| Crystal | Symmetry | System | Method | Remark | Result | expt. |
|---|---|---|---|---|---|---|
| intermetallic Ag$_{3}$Zn$_{5}$Al$_{3}$ | R3m | - | r2SCAN | - | formation energy per atom 0.0 eV/atom | - |
| intermetallic ZrNb$_{8}$ | P-31m | (3-1-21) facet | r2SCAN | - | work function Φ 4.1 eV | - |
| sodium copper vanadium oxide (Na$_{2}$CuVO$_{4}$) | Pmn2$_{1}$ | (101) facet | r2SCAN | - | surface energy 0.4 J/m^2 | - |
| potassium copper vanadium oxide (K$_{2}$CuV$_{2}$O$_{7}$) | P-42$_{1}$m | - | r2SCAN+U | the magnetic order is undecided | maximum local magnetic moment 0.65 μB; saturation magnetization 0.06 T; lowest energy among non-FM spin configurations, referenced to FM -1 meV per magnetic atom | - |
| tantalum rhenium boride (TaReB) | Pmma | (101) facet | r2SCAN | - | surface energy 3.7 J/m^2 | - |
| Ag$_{2}$BeSiSe$_{4}$ | I-4 | donors: 10, acceptors: 10, bias: 0.3 | HSE06 with spin-orbit coupling | - | theoretical difference between the lowest direct and fundamental band gaps (E$_{dir}$ − E$_{g}$) 0.01 eV; conduction-band density of states mass m$_{d}$* on the n-type side 0.22 m₀ | - |
| intermetallic Li$_{3}$Pt$_{2}$In$_{3}$ | P-4m2 | - | r2SCAN | - | V/N 17 Å^3/atom | - |
| Hf$_{7}$Zr$_{8}$GeO$_{32}$ | I-42m | - | HSE06 | - | theoretical density 8.09 g/cm³; energy relative to competing phases 44 meV atom⁻¹ | - |
| Bi2Ir2O7 | Imma | - | r2SCAN | - | V/N 13 Å^3/atom | - |
| CaBi2O6 | P42/mnm | - | r2SCAN | - | formation energy per atom -1.5 eV/atom | - |
| Rh2Si | Fm-3m | (110) surface | r2SCAN | - | work function Φ 4.8 eV | - |
| B$_{2}$O$_{3}$-II | - | - | r2SCAN, Reuss's bound at 300 K | - | Reuss bulk modulus K$_{R}$ at 300 K (r2SCAN) 168.8 GPa | bulk modulus 169 GPa (powder, synchrotron X-ray diffraction in a diamond anvil cell) |
| AlAsO$_{4}$ | I4$_{1}$md | - | a learned potential, on a structure that the potential relaxed and DFT didn't | - | mean atomic volume of the structure optimised with a machine-learned potential and not with DFT 8.78 Å^3/atom; MLIP formation energy (MLIP-relaxed structure, no DFT relaxation) -2.321 eV/atom; MLIP energy above competing phases (MLIP-relaxed structure, no DFT relaxation) 18 meV atom⁻¹ | AlAsO4 (P3121): volume 13.63 Å³/atom (293 K, diffraction), formation enthalpy -1431.1 kJ/mol (298.15 K) |
| Cs$_{2}$CdSiO$_{4}$ | Pca2$_{1}$ | - | HSE06 | - | theoretical smallest valence-to-conduction band separation at the same k-point 4.71 eV | - |
| iridium platinum beryllium silicide (Ir$_{2}$Pt$_{6}$BeSi$_{3}$) | R3m | - | r2SCAN | - | blueshift of the highest-frequency Raman-active mode under 1% linear compression 36.6 cm-1 | - |
| ordered In$_{0.8}$Al$_{0.2}$ | I4/m | start: r²SCAN | G0W0 from r2SCAN | - | inelastic lifetime τ of 2 eV electrons in the G0W0 approximation 12.5 fs; inelastic mean free path of electrons at 2 eV from one-shot GW 19.5 nm; τ$_{h}$ at 2 eV (G₀W₀) 9.7 fs; inelastic mean free path (IMFP) of 2 eV holes from G₀W₀ 12.8 nm; inelastic mean free path of electrons at 5 eV from one-shot GW 3.3 nm | - |
| Ni$_{2}$Sc$_{8}$N$_{8}$H | C2/m | - | r2SCAN, with independent particles | - | Im(ñ) of the film at 193 nm 1.51; optical constant n of the film at a wavelength of 193 nm 2.23 | - |
| indium gallium selenide (In$_{3}$GaSe$_{3}$) | Pnnm | temperature: 300 | r2SCAN | - | lattice thermal conductivity along the most conductive direction at 300 K (BTE, r2SCAN) 1.31 W/mK; isotopically pure average lattice thermal conductivity at 300 K (r2SCAN, BTE) 0.88 W/mK; four-phonon contribution to the total scattering rate of heat-carrying phonons at 300 K (BTE, r2SCAN) 14.3 %; κ-weighted median phonon MFP (r2SCAN, BTE, 300 K) 25.5 nm; r2SCAN-BTE κ$_{l}$ ∥ a at 300 K 0.43 W/mK; b-axis lattice thermal conductivity at 300 K from the Boltzmann transport equation with r2SCAN 0.88 W/mK | - |
| MgCo2TiO6 | R3 | - | r2SCAN+U | - | magnetic moment per atom 0.0 μB per atom | - |
| BiV2SbO8 | C2 | carriers: holes | HSE06 | - | smallest principal hole effective mass (HSE06) 0.78 m₀; largest principal hole effective mass (HSE06) 3.19 m₀; assured hole density-of-states effective mass (HSE06) 3.00 m₀; hole Fermi surface complexity factor (HSE06) 6.0; assured hole Fermi surface complexity factor (HSE06) 3.3; minimum vertical separation between the two highest valence bands near the VBM (HSE06) 0.86 eV | - |
| Pt2TiO6 | Pnn2 | - | HSE06 | - | theoretical band-gap energy 1.9 eV | - |
| Cs2GeO3 | C2/m | - | DD-RSH-CAM with spin-orbit coupling | - | theoretical band-gap energy 7.4 eV | - |
| CaSnN2 | R-3m, rhombohedral | temperature: 300, carriers: electrons, doping: 19 | strained cells' stresses (r2SCAN+rVV10) | - | input longitudinal modulus for the AMSET calculation 303 GPa | - |
| manganese aluminum germanide (Mn$_{2}$Al$_{3}$Ge) | C2 | (10-1) facet | r2SCAN | - | work function Φ 4.2 eV | - |
| Ga$_{2}$GeSi$_{2}$As$_{2}$Se$_{2}$ | P2$_{1}$ | - | r2SCANh, of the electrons alone, at long wavelengths | - | refr. index 3.123; birefringence Δn 0.061 | - |
| Cu3VO4 | I-42m | (112) surface | r2SCAN+U | - | surface energy 0.5 J/m^2 | - |
| Zr$_{2}$Se$_{2}$S | Fddd | (111) facet | r2SCAN | - | work function Φ 4.5 eV | - |
| Li2O2 | P-6m2 | - | HSE06 | - | theoretical smallest valence-to-conduction band separation at the same k-point 4.47 eV | Li2O2 (P63/mmc): optical gap 3.0 eV (powder, 295 K, UV/Vis diffuse reflectance) |
| GaGe$_{4}$As | P3m1 | - | r2SCAN+rVV10 | - | magnetic moment per atom 0.0 μB per atom | - |
| magnesium gallium nitride (MgGa$_{2}$N$_{2}$) | P3m1 | (11-20) facet | r2SCAN | - | surface energy 1.4 J/m^2 | - |
| Ir5Sn6Bi | I4mm | - | r2SCAN | - | formation energy per atom -0.2 eV/atom | - |
| GdBiFe2O6 | Pmc21 | - | HSE06, on the structure from r2SCAN | - | optical dielectric constant ε$_{∞}$ calculated with HSE06 5.92 | - |